| Formula | Space group | Case | Functional | Remark | Result | measured |
|---|---|---|---|---|---|---|
| MgLaPdSi2 | I-4m2 | (100) surface, 10.4 Å film | DFT-PBEsol | - | work function 3.81 eV | - |
| LiAlSe₂ | I-42d | neutral Se-site vacancy, 32-atom cell | ωB97X | - | calculated widest gap near the Fermi level 7.812 eV; calculated gap between filled and empty levels 7.812 eV | undoped LiAlSe2 (Pna21): band gap 3.6 eV (powder, optical band gap) |
| MgScNO | P4/mmm | neutral O-site vacancy, 32-atom cell, from the pure elements | r²SCAN+rVV10 | doubtful: it includes the strain energy of another functional's geometry | formation energy 7.18 eV | - |
| MnCu₂Ga | P4/mmm | neutral Mn on the Cu site, 32-atom cell, from the pure elements | r²SCAN+rVV10 | - | formation energy 0.10 eV | - |
| Sc₂SbS | Pnma | - | EV93 | - | density of states within about 0.4 eV of the Fermi level 0.454 states/eV per atom | - |
| IrSn₂ | Fm-3m | Na substitutional on Ir, 1 in 8 | r²SCAN+SOC | - | density of states within about 0.4 eV of the Fermi level 0.354 states/eV per atom | - |
| TiFeIrGa | F-43m | Pt substitutional on Ir, 1 in 8 | r²SCAN+rVV10 | doubtful: it includes the strain energy of another functional's geometry | substitution energy 0.37 eV | - |
| Zn₂Sn₂P₃Sb | C2 | neutral Zn-site vacancy, 32-atom cell | DFT-HSE06 | - | calculated widest gap near the Fermi level 0.580 eV; calculated gap between filled and empty levels 0.580 eV | - |
| NbRuCu | I4mm | (110) surface, 4.6 Å film | HISS | - | density of states within about 0.2 eV of the Fermi level 0.586 states/eV per atom | - |
| Co4ZnGa3 | P4/mmm | (110) surface, 4.0 Å film | DFT-HSE06 | - | density of states within about 0.2 eV of the Fermi level 0.208 states/eV per atom; spin polarisation near the Fermi level 29.00 %; largest spin moment on one atom 1.881 μB | - |
| ZrIBr₂ | Amm2 | neutral Br-site vacancy (site 1 of 3), 32-atom cell | HSE06+D3(BJ) | - | calculated widest gap near the Fermi level 0.225 eV; calculated gap between filled and empty levels 0.000 eV | - |
| KFeFCl₂ | P4/mmm | - | PBE0 | doubtful | calculated widest gap near the Fermi level 4.919 eV | - |